Simulation summary

post-perovskite MgGeO3, nickel atom occupying a germanium lattice site, 1 in 6 by DFT (r2SCAN) (remark: doubtful) → calculated maximum gap around the Fermi energy 1.944 eV; vs expt.: undoped MgGeO3 (Pbca): optical gap 5.68 eV (polycrystal, 295 K, diffuse reflectance)